First-principles data

Formula & Symmetry & System & observed & Functional & Remark & Result \\
\hline
hexagonal BaPtS$_{3}$ & #194 & - & - & r²SCAN & - & computed lowest direct band-gap energy E$_{dir}$ 1.168 eV \\
triclinic WSBr$_{4}$ & #2 & - & - & DFT-LDA & - & computed lowest direct band-gap energy E$_{dir}$ 1.225 eV \\
monoclinic PdGa$_{2}$F$_{8}$ & #12 & - & - & HSE12s & doubtful: a missing or small moment may come from starting with too little spin, or none & computed lowest direct band-gap energy E$_{dir}$ 3.612 eV \\
C14H18Br2At2N2 & P-1 & - & - & v2-sregTM & - & computed lowest direct band-gap energy E$_{dir}$ 2.610 eV \\
orthorhombic PbHfO$_{3}$ & #46 & [001], [010] shear strain component = +4.5% & unstrained PbHfO3 (perovskite, Pbam): band gap 3.4 eV (optical measurement) & HSE & - & computed lowest direct band-gap energy E$_{dir}$ 3.496 eV; hole eff. mass (directional harmonic avg.) 1.296 m0; E(ε) − E(0) 4.549 meV/atom; σ$_{shear}$ 2.115 GPa \\
hexagonal Hf$_{2}$N$_{2}$Se & #194 & +1.6% biaxial strain in (0001), no Poisson relaxation & - & DD-PBE0 & - & computed lowest direct band-gap energy E$_{dir}$ 2.417 eV \\
Be2Zn3Se3Te2 & R3m & at 1 GPa & - & evGW0@PBEsol & - & computed lowest direct band-gap energy E$_{dir}$ 2.111 eV \\
wurtzite GaAs & - & -1.5% equibiaxial strain in (11$\bar{2}$0) & unstrained GaAs (F-43m): band gap 1.42 eV (300 K) & MN15 & - & computed lowest direct band-gap energy E$_{dir}$ 2.676 eV \\